Benchmark for C3H8O6P2Zn (P21/c)

Volume: calculated: r²SCAN+rVV10 9.49 Å³/atom | expt.: 9.81 Å³/atom (100 K, diffraction)